Ga2AlP2As [P-3m1]
functional: HSE06
remark: without LO-TO splitting
highest Γ-point phonon frequency: 294 1/cm

Nb2VZn [P4/mmm, tetragonal]
functional: PBEsol
remark: without LO-TO splitting
highest Γ-point phonon frequency: 268 1/cm

Al2S3 [C2/m, monoclinic], ε_biax = -3% in the (001) plane
functional: r²SCAN+D3(BJ)
remark: without LO-TO splitting
highest Γ-point phonon frequency: 575 1/cm

MgZr3N [Pmmm], -1.2% biaxial strain in the (100) plane
functional: HSE06
remark: without LO-TO splitting
highest Γ-point phonon frequency: 611 1/cm

Cu2CdSiS2Se2 [Fmm2, orthorhombic]
functional: SevenNet-l3i5 (machine-learned potential)
remark: without LO-TO splitting
highest Γ-point phonon frequency: 442 1/cm

Cd3Se2Te [P3m1, trigonal], biaxially strained by +3% in the (0001) plane, cell otherwise fixed
functional: r2SCAN
remark: without LO-TO splitting
highest Γ-point phonon frequency: 183 1/cm

AgGa2S3I [Cm, monoclinic]
functional: MACE-MPA-0+D3(BJ) (machine-learned potential)
remark: without LO-TO splitting
highest Γ-point phonon frequency: 350 1/cm

TiMo2Si2C5 [P3m1, trigonal]
functional: PBEsol
remark: without LO-TO splitting
highest Γ-point phonon frequency: 781 1/cm

ScCdGaAl [Pmmm, orthorhombic]
functional: HSE06
remark: without LO-TO splitting
highest Γ-point phonon frequency: 286 1/cm

CuAl [Pm-3m], +2.4% biaxial strain in the (001) plane, other dimensions held
functional: PBEsol
remark: without LO-TO splitting
highest Γ-point phonon frequency: 227 1/cm

VIr3 [Pm-3m], at 9 GPa
functional: r2SCAN
remark: without LO-TO splitting
highest Γ-point phonon frequency: 194 1/cm

WReS4 [P-6m2, hexagonal]
functional: HSE06+D3(BJ)
remark: doubtful: the run may have ended in a false, metastable or unconverged electronic or spin state; without LO-TO splitting
highest Γ-point phonon frequency: 459 1/cm

AgMn2InTe4 [I-42m, tetragonal], biaxially strained by +1.5% in the (001) plane, cell otherwise fixed
functional: HSE06
remark: without LO-TO splitting
highest Γ-point phonon frequency: 175 1/cm

1T-SnSe2, under an applied pressure of 4 GPa
functional: rVV10
remark: without LO-TO splitting
highest Γ-point phonon frequency: 225 1/cm

Li2YO6I [R-3, rhombohedral], under an applied pressure of 8 GPa
functional: PBEsol
remark: without LO-TO splitting
highest Γ-point phonon frequency: 778 1/cm

perovskite KTaO3, uniaxially strained by +1% along [111]
functional: PBEsol
remark: without LO-TO splitting
highest Γ-point phonon frequency: 530 1/cm
experiment: unstrained KTaO3 (Pm-3m): highest zone-centre phonon = 546 cm⁻¹ (single crystal, 300 K, hyper-Raman scattering)